First-principles data

crystal, symmetry, system, functional, result, experiment
SiTe2, Ibam, +0.75% biaxial strain in the (001) plane, r2SCAN+D3(BJ), unit-cell parameter a 6.825 angstrom; length of lattice vector b 9.626 angstrom; lattice constant c 6.434 angstrom; mass density 4.452 g/cm3; average nearest-neighbor distance ⟨d_NN⟩ 2.522 angstrom; distance from silicon to the closest atom in its first coordination shell 2.522 angstrom, unstrained SiTe2 (phase not stated): density 4.39 g/cm³
BeCd2ZnTe4, R3m, (0001) plane strained biaxially by +3%, HSE06, unit-cell parameter a 4.523 angstrom; lattice constant c 42.85 angstrom; mass density 5.313 g/cm3; average nearest-neighbor distance ⟨d_NN⟩ 2.648 angstrom; distance from beryllium to the closest atom in its first coordination shell 2.414 angstrom; longest center-to-vertex distance in the Be coordination polyhedron 2.695 angstrom, -
Cs2MoOF5, I4mm, (001) plane strained biaxially by -1.2%, HSE06, unit-cell parameter a 6.510 angstrom; lattice constant c 9.368 angstrom; mass density 3.955 g/cm3; average nearest-neighbor distance ⟨d_NN⟩ 2.180 angstrom; distance from molybdenum to the closest atom in its first coordination shell 1.688 angstrom; longest center-to-vertex distance in the Mo coordination polyhedron 1.688 angstrom, -
ThOHCl, R-3m, -, r2SCAN+D3(BJ), unit-cell parameter a 3.915 angstrom; lattice constant c 30.32 angstrom; mass density 7.041 g/cm3; average nearest-neighbor distance ⟨d_NN⟩ 2.438 angstrom, -
GaAl4N2As3, R3m, (0001) plane strained biaxially by +0.75%, r²SCAN, unit-cell parameter a 3.675 angstrom; lattice constant c 45.34 angstrom; mass density 4.043 g/cm3; average nearest-neighbor distance ⟨d_NN⟩ 2.157 angstrom; distance from nitrogen to the closest atom in its first coordination shell 1.870 angstrom; longest center-to-vertex distance in the N coordination polyhedron 2.177 angstrom, -
CuPbAsO4, P-1, -, r²SCAN, unit-cell parameter a 4.866 angstrom; length of lattice vector b 5.846 angstrom; lattice constant c 7.995 angstrom; mass density 6.335 g/cm3; average nearest-neighbor distance ⟨d_NN⟩ 1.811 angstrom, -
SrPd3Au2, P6/mmm, -, r²SCAN, unit-cell parameter a 5.520 angstrom; lattice constant c 4.471 angstrom; mass density 11.27 g/cm3; average nearest-neighbor distance ⟨d_NN⟩ 2.819 angstrom, -
Ta3C2, R-3m, -, r²SCAN, unit-cell parameter a 3.135 angstrom; lattice constant c 22.41 angstrom; mass density 14.80 g/cm3; average nearest-neighbor distance ⟨d_NN⟩ 2.189 angstrom, -
β-cristobalite SiO2, I-42d, -, r²SCAN, unit-cell parameter a 4.963 angstrom; lattice constant c 7.325 angstrom; mass density 2.212 g/cm3; average nearest-neighbor distance ⟨d_NN⟩ 1.613 angstrom; distance from oxygen to the closest atom in its first coordination shell 1.613 angstrom; longest center-to-vertex distance in the O coordination polyhedron 1.613 angstrom, "a = 5.07, c = 7.17 Å (β-cristobalite); SiO2 (amorphous, fused quartz): density 2200 kg/m³ (298 K)"
Sc2InN3, I4/mmm, (001) plane strained biaxially by +1.5%, r²SCAN, unit-cell parameter a 3.271 angstrom; lattice constant c 13.60 angstrom; mass density 5.631 g/cm3; average nearest-neighbor distance ⟨d_NN⟩ 2.231 angstrom; distance from scandium to the closest atom in its first coordination shell 2.199 angstrom; longest center-to-vertex distance in the Sc coordination polyhedron 2.313 angstrom, -
Mg2HgZn2S5, I-4m2, at a pressure of 1.5 GPa, r²SCAN, unit-cell parameter a 3.917 angstrom; lattice constant c 28.06 angstrom; mass density 4.168 g/cm3; average nearest-neighbor distance ⟨d_NN⟩ 2.382 angstrom, -
L10 AuCu, P4/mmm, -, r²SCAN, unit-cell parameter a 2.837 angstrom; lattice constant c 3.608 angstrom; mass density 14.90 g/cm3; average nearest-neighbor distance ⟨d_NN⟩ 2.698 angstrom; distance from gold to the closest atom in its first coordination shell 2.698 angstrom; longest center-to-vertex distance in the Au coordination polyhedron 2.837 angstrom, "a = 2.8, c = 3.67 Å (diffraction); AuCu (tetra-auricupride, P4/mmm): density 15.03 g/cm³"
Ga3AlN2P2, Cm, uniaxial strain ε = +0.75% along [010], r²SCAN, unit-cell parameter a 12.83 angstrom; length of lattice vector b 3.530 angstrom; lattice constant c 6.063 angstrom; mass density 4.429 g/cm3; average nearest-neighbor distance ⟨d_NN⟩ 2.061 angstrom; distance from gallium to the closest atom in its first coordination shell 1.970 angstrom, -
BeHg2ZnTe4, R3m, (10-10) plane strained biaxially by +2.4%, r²SCAN, unit-cell parameter a 4.352 angstrom; lattice constant c 44.72 angstrom; mass density 6.554 g/cm3; average nearest-neighbor distance ⟨d_NN⟩ 2.664 angstrom; distance from tellurium to the closest atom in its first coordination shell 2.468 angstrom; longest center-to-vertex distance in the Te coordination polyhedron 2.843 angstrom, -
Cd2Hg3S3Se2, Imm2, -, r²SCAN, unit-cell parameter a 4.257 angstrom; length of lattice vector b 4.260 angstrom; lattice constant c 29.91 angstrom; mass density 6.615 g/cm3; average nearest-neighbor distance ⟨d_NN⟩ 2.581 angstrom; distance from mercury to the closest atom in its first coordination shell 2.572 angstrom, -
NaAgYInI6, R3, (0001) plane strained biaxially by -1%, HSE06, unit-cell parameter a 7.844 angstrom; lattice constant c 22.68 angstrom; mass density 4.519 g/cm3; average nearest-neighbor distance ⟨d_NN⟩ 3.095 angstrom; distance from iodine to the closest atom in its first coordination shell 3.032 angstrom; longest center-to-vertex distance in the I coordination polyhedron 3.551 angstrom, -
Zr2Si2TeSe, P4mm, (110) plane strained biaxially by +2%, r²SCAN, unit-cell parameter a 3.657 angstrom; lattice constant c 9.703 angstrom; mass density 5.699 g/cm3; average nearest-neighbor distance ⟨d_NN⟩ 2.725 angstrom; distance from zirconium to the closest atom in its first coordination shell 2.761 angstrom; longest center-to-vertex distance in the Zr coordination polyhedron 2.973 angstrom, -
Mn2CoSn, F-43m, (111) plane strained biaxially by +2%, r²SCAN, unit-cell parameter a 6.262 angstrom; mass density 7.782 g/cm3; average nearest-neighbor distance ⟨d_NN⟩ 2.631 angstrom; distance from tin to the closest atom in its first coordination shell 2.663 angstrom; longest center-to-vertex distance in the Sn coordination polyhedron 2.728 angstrom; lattice strain perpendicular to the (111) planes -1.214 %, "unstrained Mn2CoSn (F-43m): a = 6.059 Å (polycrystal, powder XRD)"
TiAg2, P4/nmm, -, r²SCAN, unit-cell parameter a 2.932 angstrom; lattice constant c 11.98 angstrom; mass density 8.496 g/cm3; average nearest-neighbor distance ⟨d_NN⟩ 2.856 angstrom, -
MoNi4, I4/m, (001) plane strained biaxially by +1.5%, r²SCAN, unit-cell parameter a 5.756 angstrom; lattice constant c 3.454 angstrom; mass density 9.598 g/cm3; average nearest-neighbor distance ⟨d_NN⟩ 2.504 angstrom; distance from molybdenum to the closest atom in its first coordination shell 2.513 angstrom; longest center-to-vertex distance in the Mo coordination polyhedron 2.574 angstrom, "unstrained MoNi4 (ordered tetragonal, I4/m): a = 5.731, c = 3.571 Å"
RbInW2O8, P-3m1, -, r²SCAN, unit-cell parameter a 5.875 angstrom; lattice constant c 7.580 angstrom; mass density 5.102 g/cm3; average nearest-neighbor distance ⟨d_NN⟩ 1.902 angstrom, "a = 5.84, c = 7.598 Å (diffraction)"
Mg2Zn4S5Te, P3, -, r²SCAN, unit-cell parameter a 6.881 angstrom; lattice constant c 6.426 angstrom; mass density 3.769 g/cm3; average nearest-neighbor distance ⟨d_NN⟩ 2.384 angstrom; mean S–neighbor distance (4 nearest neighbors) 2.383 angstrom, -
Pd2Ni, I4/mmm, -, r²SCAN, unit-cell parameter a 2.743 angstrom; lattice constant c 10.86 angstrom; mass density 11.03 g/cm3; average nearest-neighbor distance ⟨d_NN⟩ 2.577 angstrom; distance from palladium to the closest atom in its first coordination shell 2.577 angstrom; longest center-to-vertex distance in the Pd coordination polyhedron 2.814 angstrom, -
double perovskite Ba2LuSbO6, -, -, r²SCAN, unit-cell parameter a 8.365 angstrom; mass density 7.574 g/cm3; average nearest-neighbor distance ⟨d_NN⟩ 2.206 angstrom, -
CsErS2, R-3m, -, PBEsol, unit-cell parameter a 4.039 angstrom; lattice constant c 23.54 angstrom; mass density 5.457 g/cm3; average nearest-neighbor distance ⟨d_NN⟩ 2.901 angstrom, "a = 4.039, c = 24.017 Å"
Co2HfSi2, I4/mmm, at 6 GPa, PBEsol, unit-cell parameter a 3.654 angstrom; lattice constant c 9.444 angstrom; mass density 9.286 g/cm3; average nearest-neighbor distance ⟨d_NN⟩ 2.322 angstrom; distance from cobalt to the closest atom in its first coordination shell 2.196 angstrom; longest center-to-vertex distance in the Co coordination polyhedron 2.196 angstrom, -
GeSi2, P-3m1, (0001) plane strained biaxially by -3%, r²SCAN, unit-cell parameter a 3.779 angstrom; lattice constant c 9.648 angstrom; mass density 3.585 g/cm3; average nearest-neighbor distance ⟨d_NN⟩ 2.336 angstrom; distance from germanium to the closest atom in its first coordination shell 2.345 angstrom; longest center-to-vertex distance in the Ge coordination polyhedron 2.396 angstrom, -
Sc5In3N8, Pmmm, -, HSE06, unit-cell parameter a 3.216 angstrom; length of lattice vector b 6.415 angstrom; lattice constant c 9.134 angstrom; mass density 6.003 g/cm3; average nearest-neighbor distance ⟨d_NN⟩ 2.256 angstrom, -
Fr2CuAgTiS4, C222, +1% uniaxial strain along [010], r²SCAN, unit-cell parameter a 6.071 angstrom; length of lattice vector b 14.38 angstrom; lattice constant c 5.702 angstrom; mass density 5.295 g/cm3; average nearest-neighbor distance ⟨d_NN⟩ 2.622 angstrom; distance from sulfur to the closest atom in its first coordination shell 2.287 angstrom, -
Tl3TeBr, C2/m, (100) plane strained biaxially by -3%, HSE06, unit-cell parameter a 13.00 angstrom; length of lattice vector b 4.473 angstrom; lattice constant c 13.13 angstrom; mass density 7.277 g/cm3; average nearest-neighbor distance ⟨d_NN⟩ 3.219 angstrom; distance from thallium to the closest atom in its first coordination shell 3.157 angstrom, -
CdAl4As4S, R3m, (10-10) plane strained biaxially by -1%, PBEsol, unit-cell parameter a 4.037 angstrom; lattice constant c 48.98 angstrom; mass density 4.015 g/cm3; average nearest-neighbor distance ⟨d_NN⟩ 2.418 angstrom; distance from cadmium to the closest atom in its first coordination shell 2.539 angstrom; longest center-to-vertex distance in the Cd coordination polyhedron 2.553 angstrom, -
Cu2GeSTe2, Imm2, -, r²SCAN, unit-cell parameter a 4.182 angstrom; length of lattice vector b 12.25 angstrom; lattice constant c 5.568 angstrom; mass density 5.671 g/cm3; average nearest-neighbor distance ⟨d_NN⟩ 2.386 angstrom; distance from copper to the closest atom in its first coordination shell 2.263 angstrom, -